HISS run on hexagonal Hf₃ZrIn₃ (0001) (P6₃/m), 7.5 Å film finished: computed band gap = 0.0 eV
hybrid DFT (HSE06) run on tetragonal SrRhPF (P4/nmm), iridium atom occupying a rhodium lattice site (IrRh), 1 in 8 (remark: doubtful) finished: ΔE_sub = 0.3 eV
r²SCAN+rVV10 run on orthorhombic Co₃Ni₅ (Pmm2), neutral cobalt vacancy (VCo) (site 1 of 3), 32-atom cell, Co-rich (remark: doubtful: it includes the strain energy of another functional's geometry) finished: ΔEf = 1.9 eV
SCAN run on In3Al3As4Sb2 (Cm), neutral O interstitial, 36-atom cell, from the pure elements (remark: doubtful: it includes the strain energy of another functional's geometry) finished: ΔEf = -2.1 eV
PET-OMAD-S (machine-learned potential) run on Pd2ZnIn2 (P4/mbm) (remark: doubtful: it relaxed to a cell whose proportions differ from the given one's by over 8%) finished: formation enthalpy = -0.4 eV/atom
PET-OMat-S (machine-learned potential) run on tetragonal LaNiAgSi₂ (1 0 0) (P4/nmm), 6.3 Å film finished: γ_surf = 1.3 J/m2
TASK run on RhNi2Al3 (P4/mmm), Li substituting for Ni, 1 in 8 finished: DOS near EF (about ±0.4 eV) = 0.333 states/eV per atom
B1WC run on natisite-type Na₂TiGeO₅, neutral oxygen vacancy (VO) (1-fold site), 36-atom cell finished: computed maximum bandgap in the neighbourhood of the Fermi energy = 2.908 eV, computed energy of the lowest unoccupied state relative to the highest occupied state = 2.025 eV
hybrid DFT (HSE06) run on rhombohedral MgPdF₆ (R3̄) finished: computed minimum direct band gap = 4.172 eV
DFT (PBEsol) run on rhombohedral ZrFeNiPd₃ (R3m) finished: DOS near EF (about ±0.4 eV) = 1.078 states/eV per atom, spin polarisation near the Fermi level = -57.49 %, largest single-site spin moment (m_max) = 2.995 Bohr magnetons
HSE12s run on rhombohedral RhPt₃ (112̄0) (R3̄m), 8.2 Å film finished: computed band gap = 0.0 eV
PBEsol+DMFT run on ZrNb2N (P4/nmm) finished: largest long-lived d-shell local moment in the paramagnetic state = 0.132 Bohr magnetons, largest instantaneous d-shell moment m_inst = 1.736 Bohr magnetons, quasiparticle mass enhancement = 1.099
DFT (PBEsol) run on tetragonal BaGaAlSe₄ (P4/nbm) finished: stiffness matrix element C44 = 15.65 GPa, max. Γ phonon freq. (computed cell) = 388.6 cm⁻¹, VRH Poisson's ratio = 0.268, longitudinal wave speed cL in a polycrystal = 3.364 km/s, transverse sound velocity vt of the polycrystalline aggregate = 1.893 km/s, θD^el = 206.4 K
DFT (PBEsol) run on rhombohedral Pt₂Sn₅ (101̄1) (R3̄m), 7.8 Å film finished: computed band gap = 0.0 eV
r²SCAN+D3(BJ) run on tetragonal Ag₂HgGeTe₄ (I4̄), cadmium atom occupying a mercury lattice site (CdHg), 1 in 4 finished: ΔE_sub = -0.7 eV
GW (G0W0@r²SCAN) run on Sr-åkermanite (Sr2MgSi2O7) (P-421m) finished: computed maximum bandgap in the neighbourhood of the Fermi energy = 7.093 eV, computed energy of the lowest unoccupied state relative to the highest occupied state = 7.093 eV [experiment: optical gap 7.0 eV (roughly, between 10 K and room temperature, from the excitation spectra of Eu²⁺)]